With GGA-PBE, we obtain for the (111) surface of Cu2O (space group Pn-3m) (7.5 Å film) an ionization energy of 4.85 eV. Measurements on it find an ionisation energy of 5.62 eV (cuprite, simple cubic, (111) face, 300 K, photoemission with 6 eV laser light). With GGA-PBEsol, we obtain for the (100) surface of PbZnPF (space group #129) (4.0 Å thick) an ionization energy of 4.50 eV. Calculations on the (110) surface of chalcopyrite cadmium germanium arsenide (8.6 Å thick) with HSE yield an ionization energy of 5.39 eV. With GGA-PBEsol, we obtain for the (100) surface of In<sub>3</sub>PAsSb (space group #44) (4.4 Å thick) an ionization energy of 4.78 eV. Calculations on a neutral Se-on-Cd antisite (Se<sub>Cd</sub>) (site 2 of 2) in a sheet of Cd<sub>2</sub>AsPSe<sub>6</sub> (30-atom simulation cell) with r²SCAN (remark: doubtful) yield an ionization energy of 5.80 eV. With PBE+D3(BJ), we obtain for the (10-10) surface of wurtzite cadmium selenide (18.6 Å thick) an ionization energy of 5.74 eV. As measured, CdSe (P63mc) has an ionisation energy of 6.62 eV (photoemission). Calculations on the (11-20) surface of GaAl<sub>2</sub>Sb<sub>3</sub> (space group #156) (8.8 Å thick) with GGA-PBE yield an ionization energy of 4.75 eV. With HSE, we obtain for the (11-20) surface of In<sub>2</sub>SbBi (space group #160) (7.2 Å thick) an ionization energy of 4.67 eV.